Task: estimate the optB88-vdW result for Zn<sub>3</sub>P<sub>2</sub>S<sub>8</sub> (space group No. 118).
Answer: calculated least direct gap 2.27 eV
Experiment gives it a band gap of 3.12 eV (optical).

Task: estimate the r2SCAN+D3 result for skutterudite CoAs<sub>3</sub> (space group No. 204).
Answer: calculated least direct gap 0.23 eV
In experiments on it, the band gap is 0.25 eV (skutterudite, approximate).

Q: What does HSEsol give for sulvanite-type Cu<sub>3</sub>NbSe<sub>4</sub>?
A: The calculated least direct gap is 2.77 eV.
Experiment gives it a smallest direct gap of 2.45 eV (powder, optical absorption).

Q: What does r2SCANh give for CuAl<sub>2</sub>O<sub>4</sub> spinel?
A: The calculated least direct gap is 1.91 eV.

Q: What does B3LYP give for spinel Ag<sub>2</sub>MoO<sub>4</sub> (r2SCAN-optimized structure)?
A: The calculated least direct gap is 3.95 eV.
As measured, it has an optical gap of 3.38 eV (the highest of five samples, the lowest being 3.30 eV, at an unstated temperature, by diffuse reflectance, on a powder).

Task: estimate the an optimally tuned hybrid with spin-orbit coupling result for pyrochlore Y<sub>2</sub>Ti<sub>2</sub>O<sub>7</sub> (r2SCAN-optimized structure).
Answer: calculated least direct gap 4.84 eV

Q: What does BEEF-vdW give for thorium nitride (Th<sub>3</sub>N<sub>4</sub>) (space group No. 166)?
A: The calculated least direct gap is 2.01 eV.

Task: estimate the r2SCAN result for cesium silver fluoride (Cs<sub>2</sub>AgF<sub>4</sub>) (space group No. 64).
Answer: calculated least direct gap 1.23 eV